When TaV3Nb2Ru2 (space group Fmmm, no. 69) is calculated with DFT-r2SCAN, the volume per atom is 15.0 A^3/atom.

When Ge (Fd-3m) is measured, the volume is 22.63 Å³/atom (diffraction). When diamond-cubic germanium is calculated with DFT-r2SCAN, the volume per atom is 22.8 A^3/atom.

We ran DFT-r2SCAN on NaY2AgSe4 (space group P2/m, no. 10) and found that its volume per atom is 24.8 A^3/atom.

We ran DFT-r2SCAN on Ca2LaTaO6 (space group C2/m, no. 12) and found that its volume per atom is 14.3 A^3/atom.

We ran WC on cristobalite-like germanium(IV) selenide (space group I-42d, no. 122) and found that its volume per atom is 26.5 A^3/atom.

When Cs2K2AgAuSb2 (space group P-1) is calculated with DFT-r2SCAN, the volume per atom is 37.8 A^3/atom.

When BaPbHf2O6 (space group Imm2, no. 44) is calculated with DFT-PBEsol, the volume per atom is 14.3 A^3/atom.

When CdZnSSe (space group P3m1, no. 156) ((0001) in-plane biaxial strain of -1.6%) is calculated with Stillinger-Weber (force field), the volume per atom is 23.3 A^3/atom.

We ran r²SCAN+rVV10 on ScGaAl2N4 (space group Cmmm, no. 65) (P = 12 GPa) and found that its volume per atom is 9.0 A^3/atom.

Experiment gives CaSi2 (P-3m1) a volume of 22.25 Å³/atom (diffraction). When AlB2-type calcium disilicide (space group P6/mmm, no. 191) is calculated with DFT-HSE06, the volume per atom is 20.3 A^3/atom.

We ran PET-OMat-S (machine-learned potential) on Cd4SSe3 (space group R-3m, no. 166) and found that its volume per atom is 23.0 A^3/atom.

We ran DFT-r2SCAN on Ti3NbRu (space group R3m, no. 160) and found that its volume per atom is 16.1 A^3/atom.